Calculated properties

Compound	Space group	System	expt.	Theory	Result
cubic BN	-	(111)-plane biaxial strain: -2%	unstrained BN (cubic, zincblende, F-43m): density = 3.48 g/cm³ (theoretical density); unstrained BN (zincblende, F-43m): a = 3.615 Å (298 K)	PBEsol	a-axis lattice constant 3.563 Å; volumetric mass density 3.644 g/cm³; mean distance to the closest neighbouring atom 1.536 Å; shortest B–neighbor distance in the first coordination shell 1.536 Å; distance from boron to the furthest atom in its first coordination sphere 1.564 Å; strain perpendicular to the (111) plane 0.332 %
hcp Cd	P63/mmc, hexagonal	[0001] axis strained uniaxially by -0.8%	unstrained Cd (HCP, P63/mmc): a = 2.979, c = 5.618 Å; unstrained Cd (hexagonal, P63/mmc): density = 8.65 g/cm³ (298 K)	PBEsol	a-axis lattice constant 2.941 Å; lattice parameter c 5.601 Å; volumetric mass density 8.898 g/cm³; mean distance to the closest neighbouring atom 2.941 Å; shortest Cd–neighbor distance in the first coordination shell 2.941 Å; distance from cadmium to the furthest atom in its first coordination sphere 3.275 Å
fcc Ag	-	-	a = 4.08 Å (photographic X-ray diffraction), density = 10.49 g/cm³ (at STP)	PBEsol	a-axis lattice constant 4.054 Å; volumetric mass density 10.75 g/cm³; mean distance to the closest neighbouring atom 2.867 Å; shortest Ag–neighbor distance in the first coordination shell 2.867 Å; distance from silver to the furthest atom in its first coordination sphere 2.867 Å
LaO3Y	P3m1, trigonal	-	-	PBEsol	a-axis lattice constant 3.779 Å; lattice parameter c 5.912 Å; volumetric mass density 6.263 g/cm³; mean distance to the closest neighbouring atom 2.308 Å
AlTi	P-3m1, trigonal	-	AlTi (P4/mmm): density = 3.8 g/cm³ (stoichiometric binary)	PBEsol	a-axis lattice constant 2.924 Å; lattice parameter c 8.877 Å; volumetric mass density 3.781 g/cm³; mean distance to the closest neighbouring atom 2.773 Å
CuRuTi2	P4/mmm, tetragonal	-	-	PBEsol	a-axis lattice constant 3.058 Å; lattice parameter c 6.007 Å; volumetric mass density 7.698 g/cm³; mean distance to the closest neighbouring atom 2.631 Å
antifluorite K2S	-	-	a = 7.39 Å (fluorite, X-ray diffraction), density = 1805 kg/m³ (287 K)	PBEsol	a-axis lattice constant 7.317 Å; volumetric mass density 1.869 g/cm³; mean distance to the closest neighbouring atom 3.168 Å
BeZnS2	P-4m2	-	-	PBEsol	a-axis lattice constant 3.589 Å; lattice parameter c 5.157 Å; volumetric mass density 3.462 g/cm³; mean distance to the closest neighbouring atom 2.171 Å